Simulation summary

According to r²SCAN, monoclinic Ga₃P₂As (Cm) has a lattice parameter a of 12.95 angstrom, a length of lattice vector b of 3.904 angstrom and a lattice parameter c of 11.05 angstrom. At the r²SCAN level, Ge substituting for Si in Ti5Si3 (P63/mcm) (16.7% Ge) shows a lattice parameter a of 7.464 angstrom, a lattice parameter c of 5.133 angstrom, an average distance from the dopant site to its 11 nearest neighbors of 2.738 angstrom and an atomic volume change ΔΩ/Ω0 of 0.734 %. At the rVV10 level, a Se atom occupying a S lattice site (site 1 of 3) in trigonal NbSn₂S₆ (P3̄m1) (1/24 substitution) shows a lattice parameter a of 3.643 angstrom, a lattice parameter c of 17.63 angstrom, an average distance from the dopant site to its 3 nearest neighbors of 2.705 angstrom and an atomic volume change ΔΩ/Ω0 of 0.821 %. In the lab, PbSb2O6 (P-31m) shows a = 5.298, c = 5.375 Å (hexagonal, X-ray diffraction). According to GGA-PBEsol, rosiaite-type PbSb₂O₆ has a lattice parameter a of 5.334 angstrom, a lattice parameter c of 5.366 angstrom, a crystallographic density Dx of 6.866 g/cm^3, a mean nearest-neighbour distance of 2.070 angstrom and a mean interatomic distance between antimony and its 6 nearest neighbouring atoms of 2.010 angstrom. According to GGA-PBEsol, a thin (010)-oriented layer of LaBO₃ (with a thickness of about 8 Å) has a lattice parameter a of 5.804 angstrom, a length of lattice vector b of 8.220 angstrom, a mean nearest-neighbour distance of 1.568 angstrom and a height difference Δz between the highest and lowest atoms of 7.225 angstrom. At the PBE+D3(BJ) level, a Sn atom occupying a Ga lattice site (site 3 of 3) in trigonal InGa₃Se₄ (P3m1) (16.7% Sn-doped) shows a lattice parameter a of 3.852 angstrom, a lattice parameter c of 16.37 angstrom, an average distance from the dopant site to its 4 nearest neighbors of 2.743 angstrom and an atomic volume change ΔΩ/Ω0 of 2.313 %. According to GGA-PBEsol, S substituting for P (next to 4 Al) in InAlPSb (P-4m2) (1 in 8) has a lattice parameter a of 4.273 angstrom, a lattice parameter c of 11.87 angstrom, an average distance from the dopant site to its 4 nearest neighbors of 2.496 angstrom and an atomic volume change ΔΩ/Ω0 of 0.237 %. At the GGA-PBE level, rhombohedral Ge (R3̄m) ((111) biaxial strain, ε∥ = +1.6%) shows a lattice parameter a of 4.141 angstrom and a lattice parameter c of 9.928 angstrom. According to GGA-PBEsol, a Co atom occupying a Pt lattice site (site 3 of 4) in monoclinic Pt₄GeSi₃ (Pm) (1/16 substitution) has a lattice parameter a of 5.584 angstrom, a length of lattice vector b of 3.602 angstrom, a lattice parameter c of 5.964 angstrom, an average distance from the dopant site to its 10 nearest neighbors of 2.589 angstrom and an atomic volume change ΔΩ/Ω0 of -1.477 %. In the lab, Fe3Pt (Pm-3m) shows a = 3.87 Å (diffraction). According to GGA-PBE, L12 Fe3Pt (Pm-3m) has a lattice parameter a of 3.742 angstrom, a crystallographic density Dx of 11.49 g/cm^3, a mean nearest-neighbour distance of 2.646 angstrom and a shortest interatomic distance d_min of 2.646 angstrom. At the r²SCAN level, a Sb atom occupying a Si lattice site (next to 4 Sn) in orthorhombic Si₂SnGe (Pmm2) (1/12 substitution) shows a lattice parameter a of 4.108 angstrom, a length of lattice vector b of 12.62 angstrom, a lattice parameter c of 5.725 angstrom, an average distance from the dopant site to its 4 nearest neighbors of 2.803 angstrom and an atomic volume change ΔΩ/Ω0 of 2.464 %. According to GGA-PBE, an I atom occupying a Te lattice site in tetragonal ZnTe (I4̄m2) (doped with 6.25% iodine and biaxially strained by -1.2% in the (001) plane) has a lattice parameter a of 4.318 angstrom, a lattice parameter c of 6.354 angstrom, an average distance from the dopant site to its 4 nearest neighbors of 2.891 angstrom and an atomic volume change ΔΩ/Ω0 of 1.541 %. At the PBE+D3(BJ) level, monoclinic HfSnSe₄ (C2/m) shows a lattice parameter a of 24.82 angstrom, a length of lattice vector b of 3.752 angstrom, a lattice parameter c of 6.683 angstrom, a crystallographic density Dx of 6.752 g/cm^3, a mean nearest-neighbour distance of 2.688 angstrom and a cell angle beta (conventional cell) of 104.3 degrees. According to GGA-PBEsol, trigonal InGaAs₂ (P3m1) has a lattice parameter a of 4.140 angstrom, a lattice parameter c of 6.845 angstrom, a crystallographic density Dx of 5.465 g/cm^3, a mean nearest-neighbour distance of 2.502 angstrom and a shortest interatomic distance d_min of 2.455 angstrom. At the PBE+D3(BJ) level, a Sb atom occupying a Se lattice site (next to 3 Hf) in trigonal HfZrS₃Se (P3m1) (1/6 substitution) shows a lattice parameter a of 3.631 angstrom, a lattice parameter c of 23.52 angstrom, an average distance from the dopant site to its 3 nearest neighbors of 2.934 angstrom and an atomic volume change ΔΩ/Ω0 of 0.380 %. According to GGA-PBE, ZrTiN2 (R-3m) has a lattice parameter a of 3.140 angstrom and a lattice parameter c of 15.30 angstrom. When CaIrSi3 (I4mm) is measured, a = 4.196 Å (298 K, powder X-ray diffraction). According to GGA-PBE, tetragonal CaIrSi₃ (I4mm) has a lattice parameter a of 4.218 angstrom and a lattice parameter c of 9.891 angstrom. At the GGA-PBE level, a Se atom occupying a S lattice site (next to 3 Cd and 1 Mg) in rhombohedral MgCdS₂ (R3m) (1/14 substitution) shows a lattice parameter a of 4.125 angstrom, a lattice parameter c of 20.18 angstrom, an average distance from the dopant site to its 4 nearest neighbors of 2.624 angstrom and an atomic volume change ΔΩ/Ω0 of 1.012 %. At the GGA-PBEsol level, MgZnSn2O6 (R3) shows a lattice parameter a of 5.290 angstrom, a lattice parameter c of 14.09 angstrom, a crystallographic density Dx of 6.172 g/cm^3, a mean nearest-neighbour distance of 2.035 angstrom and a mean interatomic distance between tin and its 6 nearest neighbouring atoms of 2.086 angstrom. According to GGA-PBEsol, a Ge atom occupying a Si lattice site in cubic CoNiSi (F4̄3m) (1/8 substitution) has a lattice parameter a of 5.303 angstrom, an average distance from the dopant site to its 4 nearest neighbors of 2.334 angstrom and an atomic volume change ΔΩ/Ω0 of 0.814 %. According to r2SCAN+D3(BJ), monoclinic HfSn₃S₈ (Cm) has a lattice parameter a of 24.61 angstrom, a length of lattice vector b of 3.649 angstrom and a lattice parameter c of 6.355 angstrom. According to GGA-PBEsol, monoclinic TiHf₂NbC₄ (C2/m) has a lattice parameter a of 10.54 angstrom, a length of lattice vector b of 3.177 angstrom, a lattice parameter c of 5.497 angstrom, a crystallographic density Dx of 9.998 g/cm^3, a mean nearest-neighbour distance of 2.223 angstrom and a cell angle beta (conventional cell) of 100.0 degrees. According to r²SCAN, a Zn atom occupying a Mg lattice site (next to 8 Mg) in cubic CaMg₃ (Fm3̄m) (1/24 substitution) has a lattice parameter a of 7.411 angstrom, an average distance from the dopant site to its 8 nearest neighbors of 3.128 angstrom and an atomic volume change ΔΩ/Ω0 of -1.696 %. At the GGA-PBEsol level, a Ge atom occupying a Ga lattice site (site 2 of 2) in trigonal GaAlN₂ (P3m1) (1/8 substitution) shows a lattice parameter a of 3.158 angstrom, a lattice parameter c of 10.25 angstrom, an average distance from the dopant site to its 4 nearest neighbors of 1.927 angstrom and an atomic volume change ΔΩ/Ω0 of 1.161 %.